DFT results

compound & symmetry & case & method & remark & result & measured \\
\hline
SnVO₄ & I4₁md & - & HSE06 hybrid DFT & - & net moment 0.0 μB per atom & - \\
MnV₁₅Si₈O₅₆ & R3 & - & r2SCAN meta-GGA & - & energy of formation -2.5 eV per atom & - \\
Sc₂MoO₆ & P4₂/mnm & - & r²SCAN+U & - & energy of formation -3.0 eV per atom & - \\
HfZr₂C₂ & C2/c & Sᵢ & r2SCAN meta-GGA & - & binding energy of one added S atom 3.28 eV; volume that one added S atom takes up 10.0 Å³; change of the cell's net moment with one S atom added 0.00 μB & - \\
Ti6PdGaN2 & Amm2 & - & r2SCAN meta-GGA & - & energy of formation -1.1 eV per atom & - \\
Ag₇Sn₃ & P2₁/m & compare: elements & DFT-LDA & - & volume in LDA 18.02 Å³ per atom; formation energy in LDA -0.011 eV per atom & - \\
Fe₄AlGe & C2/m & - & r2SCAN meta-GGA & - & largest atomic moment 2.62 μB; magnetisation 1.57 T; size of the spin polarisation at Fermi level 30 %; lead of parallel spins over the best other order 88 meV per magnetic atom & - \\
CaVO₂ & R3̄m & neutral Va_V & r²SCAN+rVV10 & - & change of the net moment by a vacancy 1.27 μB & - \\
hexagonal Sc3In & P63/mmc & - & r2SCAN meta-GGA & - & largest atomic moment 0.46 μB; magnetisation 0.24 T; size of the spin polarisation at Fermi level 80 %; lead of parallel spins over the best other order 12 meV per magnetic atom & ordered moment = 0.066 μB (for Sc, magnetisation), saturation moment per atom = 0.0338 μB \\
HfZr7V16O56 & R-3 & - & r2SCAN meta-GGA & - & volume 18 Å³ per atom & - \\
Sc2AuZn16 & R3m & (0001) surface & r2SCAN meta-GGA & on the ScZn3 side of (0001), next to Sc and Zn & energy of CH4's fragments side by side in r2SCAN -0.01 eV & - \\
BaCaGe(001) slab & Pnma & - & r2SCAN meta-GGA & - & surface energy 0.6 J/m² & - \\
V₂SiO₅ & I4₁/amd & neutral Va_O & r2SCAN meta-GGA & - & change of the net moment by a vacancy 0.00 μB & - \\
CaMn₄Al₈ & I4/mmm & - & r²SCAN, from the Fermi surface & - & mean plasma frequency 1.66 eV & - \\
ordered Ge₀.₅Si₀.₅S₂ & I4̄ & Mgᵢ & r2SCAN meta-GGA & - & voltage for one added Mg atom 0.28 V; volume that one added Mg atom takes up 29.0 Å³; change of the cell's net moment with one Mg atom added 0.00 μB & - \\
Sc₃Rh₄Zn(112̄3) slab & R3̄m & - & r2SCAN meta-GGA & - & work function 3.8 eV & - \\
ordered Mg₀.₅Cd₀.₅S(113) slab & P4̄m2 & - & r2SCAN meta-GGA & - & surface energy 0.7 J/m² & - \\
Rb₃Nb(O₂)₄ & I4̄2m & - & HSE06 hybrid DFT & - & calculated band gap 4.7 eV & - \\
cubic ZrN(100) slab & - & - & r2SCAN meta-GGA & on (100), C next to Zr, H to N & energy of CH4's fragments side by side in r2SCAN 1.00 eV & - \\
La₅C₂Cl₉ & P1̄ & - & r2SCAN meta-GGA & - & volume 25 Å³ per atom & volume = 24.48 Å³/atom (diffraction) \\
La₃ScO₆ & R3̄ & nonmagnetic calculation & r2SCAN meta-GGA & - & density 5.61 g/cm³; cohesive energy 7.00 eV/atom & - \\
CaPd₄P₂ & P4₂/mnm & - & r2SCAN meta-GGA & - & volume 16 Å³ per atom & - \\
Ti₂GeO₆(101̄1) slab & P3̄1m & - & r²SCAN+U+rVV10 & - & surface energy 1.0 J/m² & - \\
LaB₃O₆ & C2/c & - & HSE06 hybrid DFT & - & energy of formation -2.9 eV per atom & - \\